First-principles data

When ScZrRuCu (space group F-43m) is calculated with r2SCAN, the volume per atom is 17.0 A^3/atom.

When C34H28N4 (space group C2/m) is calculated with r2SCAN+rVV10, the volume per atom is 9.6 A^3/atom. As measured, C34H28N4 (C2/m) has a volume of 10.25 Å³/atom (296 K, diffraction).

When HfMnZn4 (space group F-43m) is calculated with r2SCAN, the volume per atom is 14.9 A^3/atom.

We ran r2SCAN on VPd4Ag (space group Pmmm) and found that its volume per atom is 15.0 A^3/atom.

When Ba3Rh4Zn4 (space group I-43m) is calculated with r2SCAN, the volume per atom is 22.2 A^3/atom.

When SmGdO2S (space group P3m1) is calculated with r2SCAN, the volume per atom is 17.4 A^3/atom.

We ran r2SCAN+U on K4AcNp3O12 (space group C2/m) and found that its volume per atom is 16.6 A^3/atom.

When Cs3HoEr2Te6 (space group C2/m) is calculated with r2SCAN+rVV10, the volume per atom is 38.2 A^3/atom.

We ran r2SCAN+rVV10 on C16H14Cu2I2N4S2 (space group P21/c) and found that its volume per atom is 11.6 A^3/atom.

We ran r2SCAN on Ca2PtO4 (space group Cmmm) and found that its volume per atom is 14.4 A^3/atom.

When Y4GaN2S (space group P-6m2) is calculated with r2SCAN, the volume per atom is 18.9 A^3/atom.

When Li3Pb2NpS6 (space group C2/m) is calculated with r2SCAN, the volume per atom is 22.4 A^3/atom.

We ran r2SCAN+rVV10 on LaIrCl (space group P-3m1) and found that its volume per atom is 26.8 A^3/atom.

We ran r2SCAN+rVV10 on Cs3Y3ThTe8 (space group R-3m) and found that its volume per atom is 41.4 A^3/atom.

When Ba2ZnBi2 (space group Ibam) is calculated with r2SCAN+rVV10, the volume per atom is 37.2 A^3/atom. When it is measured, the volume is 36.96 Å³/atom (200 K, diffraction).

We ran r2SCAN+rVV10 on PaPuBr6 (space group C2/m) and found that its volume per atom is 36.0 A^3/atom.

We ran r2SCAN on Ba3Pt4Ga2 (space group C2/m) and found that its volume per atom is 25.8 A^3/atom.

We ran r2SCAN on SrCaAg (space group Pnma) and found that its volume per atom is 34.0 A^3/atom.

When Y6Rh5Pd (space group Cmmm) is calculated with r2SCAN, the volume per atom is 20.2 A^3/atom.

We ran r2SCAN on Ca9As3N2 (space group P-3m1) and found that its volume per atom is 23.2 A^3/atom.

When Na4CeY3Se8 (space group R-3m) is calculated with r2SCAN+rVV10, the volume per atom is 25.7 A^3/atom.

When NdGaGe2O7 (space group P21/c) is calculated with r2SCAN, the volume per atom is 12.4 A^3/atom. Experimentally, it has a volume of 12.31 Å³/atom (diffraction).

When Sc3Pt2CuIn3 (space group P-62m) is calculated with r2SCAN, the volume per atom is 18.8 A^3/atom.

When Zr9TiIn2 (space group P4/mmm) is calculated with r2SCAN, the volume per atom is 22.2 A^3/atom.